Computed values

cubic SnInLaY (F-43m, #216), lattice fixed to that of CaLaInSn by LAK -> calculated energy gap 0.00 eV
cubic ZnPd3 (Pm-3m, #221), (001) biaxial strain, ε∥ = +1.5%, ε⊥ = 0 by HSE12 -> calculated energy gap 0.00 eV
tetragonal Fe2Pt5Ni (I4/mmm, #139) by HSEsol -> calculated energy gap 0.00 eV
tetragonal CuAg3 (P4/mmm, #123) by r2SCAN+rVV10 -> calculated energy gap 0.00 eV
gamma-gallium selenide (R3m, #160) by HSE06+D3(BJ) -> calculated energy gap 1.85 eV; vs observed: band gap = 2.0 eV
Si3Se4 (C2/m) by PBEsol -> calculated energy gap 0.00 eV
tetragonal SnPdRh2 (I4/mmm, #139) by HSE06 -> calculated energy gap 0.00 eV
MgBi2F8 (C2/m) by HSE06 -> calculated energy gap 6.38 eV